First-principles data

Calculations on GdPdSn (P-62m) with MACE-MPA-0 (machine-learned potential) yield a Voigt–Reuss–Hill shear modulus of 35.64 GPa, a Young's modulus (Voigt–Reuss–Hill average) of 94.91 GPa, a second-order elastic constant C11 of 142.7 GPa, a second-order elastic constant C12 of 63.74 GPa, a second-order elastic constant C13 of 81.29 GPa and a second-order elastic constant C33 of 109.0 GPa.

Calculations on Mo2Co3 (P3m1) (at a pressure of 12 GPa) with DFT (PBEsol) (remark: doubtful) yield a D(E) averaged from about 0.2 eV below to about 0.2 eV above EF of 1.022 states/eV per atom, a DOS spin polarization near EF of -14.66 % and a maximum spin magnetic moment on a single atom of 1.545 μ_B.

Calculations on 4H-Ge (uniaxial strain ∥ [0001]: +1%) with PET-MAD-S 1.6 (machine-learned potential) yield an average volume per atom of 23.2 A^3/atom. When unstrained Ge (Fd-3m) is measured, the volume is 22.64 Å³/atom (298 K, diffraction).

Calculations on NaCuBi2O2S2 (P-4m2) with rev-vdW-DF2 yield a formation enthalpy of -0.92 eV per atom.

Calculations on InAl3As4 (Fmm2) with DFT (r2SCAN) yield a configurational energy (Pmm2 ordering taken as zero) of -4.095 meV/atom.

With DFT (r2SCAN), we obtain for B7N2P3As2 (R3m) a formation enthalpy of -0.14 eV per atom.

With DFT (r2SCAN), we obtain for V5Al (C2/m) a D(E) averaged from about 0.2 eV below to about 0.2 eV above EF of 1.206 states/eV per atom, a Voigt–Reuss–Hill shear modulus of 48.37 GPa, a Young's modulus (Voigt–Reuss–Hill average) of 132.8 GPa, a νH of 0.373, a polycrystalline longitudinal sound velocity of 6.458 km/s and a transverse sound velocity vt of the polycrystalline aggregate of 2.906 km/s.

With DFT (PBEsol), we obtain for Pd4AgAu2 (C2) (Imm2 ordering) a D(E) averaged from about 0.4 eV below to about 0.4 eV above EF of 1.067 states/eV per atom and a configurational energy (C2/c ordering taken as zero) of 4.896 meV/atom.